## Na3Sr3GaAs4 (P63mc)
HSE06 results
theoretical band gap Eg: 1.07 eV

## zinc metagermanate ilmenite
r2SCANh results
theoretical band gap Eg: 4.27 eV

## thortveitite-type Mg2As2O7 (C2/m)
r2SCAN+U results
theoretical band gap Eg: 4.31 eV

## B1 magnesium sulfide
HSE06+D3 results
theoretical band gap Eg: 3.93 eV

## aluminum oxyfluoride (AlOF) (Pnma, #62)
HSE06 results
theoretical band gap Eg: 7.30 eV

## Sn16(AsF3)(BF4)7F25 (Cm)
HSE06 results
theoretical band gap Eg: 5.11 eV

## Zr2SiN (P63/mmc)
HSE06 results
theoretical band gap Eg: 0.00 eV

## Li₂HgSnTe₄ (I4̄2m, #121)
HSE06+D3 results
theoretical band gap Eg: 1.34 eV

## Gd₂Ni₃ (Cmce, #64)
r2SCAN results
theoretical band gap Eg: 0.00 eV

## Mg₈TiSn₇As₁₆ (I4̄, #82)
HSEsol results
theoretical band gap Eg: 1.61 eV

## CaZnO₂ (P4/mmm, #123)
HSE06 results
theoretical band gap Eg: 2.37 eV

## NiC2O4 (P21/c)
HSE06 results
theoretical band gap Eg: 5.17 eV

## CuCdAlTe₃ (C222₁, #20)
HSE06 results
theoretical band gap Eg: 1.92 eV

## GaSnTe (R3̄m, #166)
HSE06 results
theoretical band gap Eg: 0.00 eV

## strontium copper tellurate (Sr₂CuTeO₆) (I4/m, #87)
r2SCAN+U results
theoretical band gap Eg: 2.07 eV

## Cu2ZnSnSe2S2 (Pmn21)
HSE06 with spin-orbit coupling results
theoretical band gap Eg: 1.04 eV

## BiMgO₃ (P2₁/c, #14)
HSE06 results
theoretical band gap Eg: 2.37 eV

## germanium selenide (GeSe) (Cmcm, #63)
HSE06 results
theoretical band gap Eg: 0.90 eV
measured: GeSe (Pnma): band gap 1.2 eV (optical)

## In₁₂TaSb₃O₂₈ (C2/m, #12)
HSE06 results
theoretical band gap Eg: 2.48 eV

## Ga8Sb7N (F-43m)
HSE06 results
theoretical band gap Eg: 0.00 eV

## Cu₈Al₇O₁₃(BO₃) (R3m, #160), treated as non-magnetic
B3LYP results
theoretical band gap Eg: 2.87 eV

## spinel Lu₂CdS₄
DD-r2SCANH with spin-orbit coupling results
theoretical band gap Eg: 2.61 eV
measured: band gap 2.5 eV (powder, 300 K, optical)

## Sb(BF₄)F₄ (P2₁/c, #14)
G0W0 with spin-orbit coupling results
theoretical band gap Eg: 9.93 eV

## Cu₂Al₂Te₃Se (C2, #5)
DD-r2SCANH with spin-orbit coupling results
theoretical band gap Eg: 2.04 eV

## GdY3Te4I4 (Cmm2)
HSE06 results
theoretical band gap Eg: 2.12 eV

## Li2Ba5W3O15 (P63mc)
HSE06 results
theoretical band gap Eg: 3.40 eV

## CaZn₂ (Imma, #74)
r2SCAN results
theoretical band gap Eg: 0.00 eV

## Tl₂ZrO₃ (P2₁/m, #11)
HSE06 results
theoretical band gap Eg: 2.08 eV

## orthorhombic ZnSiN2 (Pna21)
r2SCAN results
theoretical band gap Eg: 3.89 eV

## defect chalcopyrite HgGa2Se4 (I-4)
r2SCAN results
theoretical band gap Eg: 1.40 eV
measured: band gap 1.95 eV (defect chalcopyrite, 298 K)

## CuFeO₃ (R3̄, #148)
HSE06 results
theoretical band gap Eg: 1.81 eV

## YAlO3 (Pnma)
DD-r2SCANH with spin-orbit coupling results
theoretical band gap Eg: 8.64 eV